First-principles data

In the lab, NaCl (Fm-3m) shows a volume of 22.43 Å³/atom (diffraction). GGA-PBEsol predicts that rock-salt NaCl [Fm-3m] has a volume per atom of 22 Å³/atom.